Computed values

When Ge2Hg2STe3 (P4/mmm, No. 123) is calculated with DFT-HSE06, the calculated band gap is 0.00 eV. We ran PET-OMat-S (machine-learned potential) on Co2Ir3NiAl6 (Pm) and found that its volume is 12.8 Å^3/atom. We ran PET-OMat-S (machine-learned potential) on AsAu3KNa2P (Cm, No. 8) (Cm site ordering) and found that its Voigt–Reuss–Hill shear modulus is 8.74 GPa, its VRH Young's modulus is 23.71 GPa, its largest normal-mode wavenumber at the simulation cell's Brillouin-zone center is 335.8 cm^-1, its configurational energy (R3m ordering taken as zero) is 0.501 meV per atom, its Poisson's ratio (Hill) is 0.357 and its longitudinal sound speed in the polycrystalline material is 2.437 km s⁻¹. We ran PET-OMat-S (machine-learned potential) on Hf4FeCuP2 (Pm) (+3% uniaxial strain along [001]) and found that its volume is 16.7 Å^3/atom. We ran HSE06+BSE on scandium fluoride (P63/mmc, No. 194) (lattice parameters set to YF3 values) and found that its lowest direct exciton binding energy is 1.373 eV, its lowest bright exciton energy is 5.171 eV and its refractive index at 589 nm including excitonic effects is 1.884. Measurements on unstrained ScF3 (Pm-3m) find a refractive index of 1.4 (single crystal, refractometry at 589 nm). We ran DFT-PBEsol on NbO7Pb2Ta (Amm2, No. 38) and found that its effective mass of electrons is 1.03 m0. We ran DFT-PBEsol on PdAu4 (Immm) and found that its enthalpy of formation is -0.06 eV per atom. We ran HSE06+D3(BJ) on C12H12Br2Cl2CuN2 (P-1) and found that its net spin moment is 0.03 μB per atom. When NbTa6W5 (Immm, No. 71) (-1% (001) biaxial strain) is calculated with DFT-HSE06, the density of states N(E) averaged over approximately EF ± 0.4 eV is 0.721 states/eV per atom, the energy relative to the unstrained structure is 3.587 meV per atom and the average of the two in-plane principal stresses (tension taken as positive) is -3.275 GPa. We ran DFT-HSE06 on orthorhombic strontium stannate (Pnma, No. 62) and found that its a is 5.724 Å, its lattice constant b is 8.073 Å, its c-axis length is 5.706 Å, its ρ is 6.406 g/cm^3, its nearest-neighbor distance averaged over all atoms is 2.148 Å and its shortest Sn–X distance (X in the first shell) is 2.057 Å. In experiments on SrSnO3 (Pnma), a = 5.697, b = 8.052, c = 5.699 Å (diffraction, on the paper's own axes) and the density is 6.434 g/cm³ (perovskite, from unit-cell volume). When Ag5Ni3 (Amm2, No. 38) is calculated with DFT-PBEsol, the volume is 14.3 Å^3/atom. When C5FeO5 (C2/c, No. 15) (-1% (001) biaxial strain) is calculated with DFT (LDA) (remark: doubtful), the effective mass of electrons is 5.09 m0. When Fe3SiW2 (P63/mmc, No. 194) (parallel spins) is calculated with AM05, the highest spin moment of any atom is 1.397 Bohr magnetons. When FeGeMn (Pmmn, No. 59) (+2.4% (001) biaxial strain) is calculated with DFT-r2SCAN, the net spin moment is 1.90 μB per atom. When Al2BGa2Sb5 (R3m, No. 160) is calculated with PET-OMAD-S (machine-learned potential), the lowest optical phonon frequency at Γ (imaginary shown as negative) is 32.50 cm^-1. We ran PET-OMat-S (machine-learned potential) on Au3Mo4O12 (Im-3, No. 204) (-1% (001) biaxial strain) and found that its energy relative to the unstrained structure is 1.994 meV per atom and its average of the two in-plane principal stresses (tension taken as positive) is -2.795 GPa. We ran rVV10 on C24H16S2 (P21/c, No. 14) (pressurized to 1.5 GPa) and found that its effective mass of electrons is 2.35 m0. When BaPb3 (R-3m, No. 166) (-0.8% (0001) biaxial strain) is calculated with MS2, the density of states N(E) averaged over approximately EF ± 0.4 eV is 0.489 states/eV per atom. When ScTi3Bi2P2 (P-6m2) (P3m1 order with 28% unlike pairs) is calculated with DFT-r2SCAN (remark: doubtful: a label or description may not fit the structure that was computed), the density of states N(E) averaged over approximately EF ± 0.4 eV is 0.620 states/eV per atom and the configurational energy relative to the ordered P3m1 structure containing 24% unlike pairs is -0.059 meV per atom. We ran DFT-HSE06 on Cs2H2Te (C2/c, No. 15) and found that its enthalpy of formation is -0.70 eV per atom. When a freestanding sheet of HfSe6Sn2 is calculated with r2SCAN+rVV10, the calculated band gap is 0.66 eV. We ran MS-B86bl on MnSb3Zr5 (P63/mcm, No. 193) (ferromagnetic order) (remark: doubtful: it includes the strain energy of another functional's geometry) and found that its enthalpy of formation is -0.66 eV per atom. When Ni3Pt5 (R-3m, No. 166) is calculated with EAM (force field), the lowest optical phonon frequency at Γ (imaginary shown as negative) is 65.87 cm^-1. We ran PET-OMat-S (machine-learned potential) on Co3Ni2 (P4/mmm, No. 123) (+2.25% (110) biaxial strain) and found that its energy relative to the unstrained structure is 6.770 meV per atom and its average of the two in-plane principal stresses (tension taken as positive) is 4.193 GPa.